{"compound": "SrCaPt2O6", "space_group": "C2/m, no. 12", "method": "GGA-PBEsol", "mean electron mass [m_e]": 1.12}
{"compound": "Mn2Ni4PtPd", "space_group": "Pmmm", "method": "MS-PBEl", "net moment [μB/atom]": 1.36}
{"compound": "CdSnO2", "space_group": "Pmm2, no. 25", "system": "under 8 GPa pressure", "method": "LDA", "theoretical smallest direct gap [eV]": 0.707}
{"compound": "MgCd3Te4", "space_group": "I-42m, no. 121", "method": "r2SCANh", "theoretical band gap [eV]": 2.09}
{"compound": "CdMgSe2", "space_group": "P3m1, no. 156", "method": "HSE06@PBE", "theoretical smallest direct gap [eV]": 2.089}
{"compound": "SnGe4SSe4", "space_group": "R3m, no. 160", "method": "r2SCAN+rVV10", "volume [Å³/atom]": 23.3}
{"compound": "ZrPt5Cu2", "space_group": "I4/mmm", "method": "EAM (force field)", "lowest optical phonon at the zone centre (negative if imaginary) [cm⁻¹]": 69.58}
{"compound": "Co5Pd2", "space_group": "Immm, no. 71", "system": "spin-paired calculation", "method": "GGA-PBEsol", "volume [Å³/atom]": 11.3}
{"compound": "NaBa2Sr2B3N6", "space_group": "Fmmm, no. 69", "method": "AM05", "mean electron mass [m_e]": 0.39}
{"compound": "Rb2Li4Ac2BiSb3", "space_group": "Cm, no. 8", "method": "HSE", "volume [Å³/atom]": 32.4}
{"compound": "Ru12AlSi3", "space_group": "P4/mmm, no. 123", "method": "r²SCAN", "theoretical band gap [eV]": 0.00}
{"compound": "Cd2SeTe", "space_group": "R3m, no. 160", "method": "r²SCAN", "bulk modulus [GPa]": 45}
{"compound": "ilmenite-type ZnSiO3", "system": "[0001] axis strained uniaxially by +3.6%", "method": "HSE", "lattice constant a [Å]": 4.729, "lattice constant c [Å]": 14.33, "density [g/cm³]": 5.079, "mean distance to the nearest neighbour [Å]": 1.817, "shortest distance from Si to its first shell of neighbours [Å]": 1.776, "longest distance from Si to its first shell of neighbours [Å]": 1.803, "experiment": "unstrained ZnSiO3 (ilmenite, R-3): a = 4.746, c = 13.757 Å, density = 5.253 g/cm³ (X-ray density, powder X-ray diffraction)"}
{"compound": "RuN3O3I", "space_group": "P63mc", "system": "on the lattice of RuN3O3Br", "method": "HSE06+D3", "remark": "doubtful", "mean electron mass [m_e]": 6.84}
{"compound": "FeNi5", "space_group": "P4/mmm, no. 123", "method": "GGA-PBEsol", "remark": "without LO-TO splitting", "top optical phonon [cm-1]": 299}
{"compound": "Cr2GaN", "space_group": "R3m, no. 160", "method": "r²SCAN", "theoretical band gap [eV]": 0.00}
{"compound": "Nb4MoGa", "space_group": "P4/mcc", "method": "r²SCAN", "density [g/cm³]": 8.370, "mean distance to the nearest neighbour [Å]": 2.680, "lattice constant a [Å]": 6.415, "lattice constant c [Å]": 5.181, "mean distance from the Nb site to its 15 nearest neighbours [Å]": 3.122}
{"compound": "Nb12MoW3", "space_group": "I4/mmm, no. 139", "system": "-0.5% (001) biaxial strain", "method": "r²SCAN", "lattice constant a [Å]": 9.184, "lattice constant c [Å]": 6.538, "density [g/cm³]": 10.61, "mean distance to the nearest neighbour [Å]": 2.815, "shortest distance from Mo to its first shell of neighbours [Å]": 2.814, "longest distance from Mo to its first shell of neighbours [Å]": 2.814}
{"compound": "PoBiBr", "space_group": "P3m1, no. 156", "method": "r2SCAN+D3(BJ)", "volume [Å³/atom]": 35.8}
{"compound": "AuSbAs", "space_group": "P213", "method": "GGA-PBEsol", "Poisson's ratio (Hill average)": 0.361, "longitudinal speed of sound in a polycrystal [km/s]": 3.715, "transverse speed of sound in a polycrystal [km/s]": 1.734, "elastic Debye temperature [K]": 206.7}
{"compound": "FeSi2", "space_group": "Cmce, no. 64", "system": "-2% (010) biaxial strain", "method": "HSE", "theoretical smallest direct gap [eV]": 1.819, "hole mass (harmonic mean over directions) [m_e]": 0.283, "energy relative to the unstrained cell [meV/atom]": 13.38, "mean in-plane stress, positive in tension [GPa]": -9.231, "experiment": "unstrained FeSi2 (Cmce): smallest direct gap = 0.83 eV, hole mass = 0.9 m_e (multi-band fit to Udono's measured conductivity)"}
{"compound": "orthorhombic Ni2Si", "system": "[010] axis strained uniaxially by +2%", "method": "PET-OMat-S (machine-learned potential)", "energy relative to the unstrained cell [meV/atom]": 2.762, "uniaxial stress, positive in tension [GPa]": 4.190}
{"compound": "CsYCdCl6", "space_group": "P312, no. 149", "method": "evGW0@r2SCAN", "theoretical smallest direct gap [eV]": 7.486}
{"compound": "Li2ReCl6", "space_group": "P-31m", "method": "r2SCAN+rVV10", "remark": "not the ground state", "net moment [μB/atom]": 0.33}